Computed values

| Formula | Space group | System | Theory | Result | experiment |
|---|---|---|---|---|---|
| bromellite (BeO) | - | uniaxial strain ε = -3.6% along [1-100] | HSE12s | calculated smallest direct gap 10.13 eV | unstrained BeO (wurtzite, P63mc): band gap = 10.6 eV |
| Ge2H6O2S | Cmcm | -0.75% uniaxial strain along [010] | TPSS | calculated smallest direct gap 3.391 eV | - |
| Ga2Al3PAs4 | Imm2 | - | evGW0@PBEsol | calculated smallest direct gap 2.037 eV | - |
| Cs2AgAuTe2 | P-6m2 | - | HSE12 | calculated smallest direct gap 0.463 eV; orientationally averaged effective hole mass (harmonic average) 0.073 m0 | - |
| hexagonal Al4SiC4 | - | uniaxial strain ε = +2% along [0001] | r²SCANh | calculated smallest direct gap 2.750 eV | unstrained Al4SiC4 (hexagonal wurtzite-type Al4SiC4, P63mc): smallest direct gap = 3.2 eV (phase modulated spectroscopic ellipsometry) |
| Mg2SnS4 | I-42m, #121 | - | evGW0@r²SCAN | calculated smallest direct gap 4.585 eV | Mg2SnS4 (orthorhombic, Pnma): band gap = 2.05 eV (approximate) |
| MgSn2I6 | C2/m | on the lattice of MgGe2I6 | SCAN0 | calculated smallest direct gap 3.309 eV | - |
| Cu3N | Pm-3m, #221 | +1.6% isotropic strain within the (110) plane | LC-ωPBE | calculated smallest direct gap 5.636 eV | Cu3N (Pm-3m): smallest direct gap = 2.15 eV (film, direct, activated reactive evaporation) |
| Bi3SbSeTe5 | Pm, #6 | -0.5% isotropic strain within the (001) plane | HSEsol | calculated smallest direct gap 0.555 eV | - |
| SrPtI6 | R-3m, #166 | - | HSE06+D3 | calculated smallest direct gap 1.098 eV; orientationally averaged effective hole mass (harmonic average) 1.661 m0 | - |
| ordered Ta1.5Nb0.5O5 | Cm, #8 | +0.8% isotropic strain within the (001) plane | GW (G₀W₀@r²SCAN) | calculated smallest direct gap 3.174 eV | - |
| Sr2SBr2 | R-3m | - | evGW0@r²SCAN | calculated smallest direct gap 6.314 eV | - |
| CaPtO3 | P63/mmc, #194 | - | LDA | calculated smallest direct gap 1.779 eV | - |
| Ba3Bi2P4 | C2/c, #15 | - | HSE06 | calculated smallest direct gap 1.179 eV | - |
| SrLaCuS3 | Cmcm, #63 | uniaxial strain ε = +0.8% along [010] | r²SCAN | calculated smallest direct gap 1.829 eV | unstrained SrLaCuS3 (alloy, Pnma): band gap = 1.86 eV (diffuse reflectance) |
| W2CrSe4Te2 | P3m1, #156 | +0.75% isotropic strain within the (0001) plane | GW (G₀W₀@PBE) | calculated smallest direct gap 0.702 eV | - |
| Pb3CdTe4 | R-3m, #166 | - | PBE0 | calculated smallest direct gap 1.710 eV | - |
| Sr2UPbO6 | Fm-3m, #225 | - | HSE06 | calculated smallest direct gap 2.341 eV | - |
| KNbO3 | Pm-3m, #221 | uniaxial strain ε = +2% along [001] | DD-PBE0 | calculated smallest direct gap 3.358 eV; median energy of optical excitations 6.339 eV | - |
| Sr2HgPAs | Cmc21, #36 | - | HSE06 | calculated smallest direct gap 0.907 eV | - |
| C5H4N2O3S2 | P-1, #2 | P = 1 GPa | HSE12s | calculated smallest direct gap 3.179 eV | - |
| ordered CdS0.2Se0.8 | I4/m, #87 | - | mTASK | calculated smallest direct gap 0.961 eV | - |
| AgSbF4 | P4/mmm | - | vdW-DF-C09 | calculated smallest direct gap 1.953 eV | - |
| ordered AlP0.5As0.5 | Pmn21, #31 | - | DD-r²SCANH | calculated smallest direct gap 2.536 eV | - |
| Ge4Se3Te | Pm | - | rev-vdW-DF2 | calculated smallest direct gap 0.603 eV | - |
| CsLaSTe | R3m, #160 | -3.6% biaxial strain parallel to (0001), zero out-of-plane strain | HSE06 | calculated smallest direct gap 2.521 eV; total energy per atom referenced to zero strain 25.63 meV/atom; mean biaxial stress (tension positive) -3.210 GPa | - |
| Pb3ZnS4 | P4/mmm, #123 | - | optB88-vdW | calculated smallest direct gap 0.384 eV | - |
| MgPb4S4Se | R3m, #160 | - | GGA-PBEsol | calculated smallest direct gap 0.347 eV | - |
| HfSnPtS6 | P3m1 | - | vdW-DF3-opt2 | calculated smallest direct gap 1.304 eV | - |
| ordered Mg0.25Hg0.25Zn0.5Te | Amm2, #38 | +1% isotropic strain within the (010) plane | MN12-SX | calculated smallest direct gap 1.278 eV | - |
| AgZnNbO4 | I-4, #82 | +0.75% isotropic strain within the (001) plane | SG4 | calculated smallest direct gap 2.557 eV | - |
| BaAl2B2O7 | Cmcm | - | HSEsol | calculated smallest direct gap 6.998 eV | BaAl2B2O7 (R32): optical gap = 6.19 eV |